First-principles data

Crystal, Symmetry, Case, Functional, Result, measured
Rb2SnAs2 (rubidium tin arsenide), Ibam, -, r²SCAN, formation energy -0.5 eV/atom, -
Sc8HfP (scandium hafnium phosphide), P63/mmc, -, r²SCAN, highest magnetic moment on any atom 0.45 Bohr magnetons; saturation magnetic polarisation Js 0.00 T; abs((N_↑ − N_↓)/(N_↑ + N_↓)) at EF 0.0 %; magnetic energy difference ΔE = E_other − EFM (lowest-energy other order) -2 meV per magnetic atom, -
Ra2BiTaO6 (radium bismuth tantalum oxide), R32, -, HSE06, volume 16 Å³/atom, -
KSn2I5, I4/mcm, -, HSE06, calculated band gap 2.0 eV, -
V2Zn4O (vanadium zinc oxide), R-3m, -, HSE06, calculated band gap 0.0 eV, -
LaNi2SbO6, P63/m, compare: mixture, PBE, electronic band gap at the PBE level 1.68 eV, -
GdCrO3, Cmcm, -, r²SCAN+U, volume 11 Å³/atom, GdCrO3 (Pnma): volume = 11.13 Å³/atom (diffraction)
La2MgCrO6 (lanthanum magnesium chromium oxide), P-1, -, r²SCAN, highest magnetic moment on any atom 1.62 Bohr magnetons; saturation magnetic polarisation Js 0.00 T; magnetic energy difference ΔE = E_other − EFM (lowest-energy other order) -4 meV per magnetic atom, -
K4PtTeSe4, Pmmm, -, r²SCAN+rVV10, crystallographic density Dx 4.64 g/cm³; cohesive energy per atom 3.30 eV/atom, -
CuFeO(PO4), C2/c, -, a study of an altermagnet's splitting in HSE06 (with r²SCAN+rVV10's k-mesh correction), mean AM spin splitting at the HSE06 level 0.086 eV, -
Gd-Os-Ir compound Gd2OsIr3, R-3m, -, r²SCAN, formation energy -0.7 eV/atom, -
PdOsCl6 (palladium osmium chloride), R3, -, r²SCAN, crystallographic density Dx 4.27 g/cm³; energy above the convex hull of competing phases 24 meV per atom; cohesive energy per atom 3.12 eV/atom, -
BaGd2Se4 (barium gadolinium selenide), Fd-3m, -, r²SCAN, volume 35 Å³/atom, -
O-form P2O5, -, -, r²SCAN, magnetic moment per atom 0.0 μB/atom, -
K2TcBr6 (potassium technetium bromide), Fm-3m, -, r²SCAN, formation energy -1.3 eV/atom, -
NaTiSe2, R-3m, -, r²SCAN, volume 21 Å³/atom, -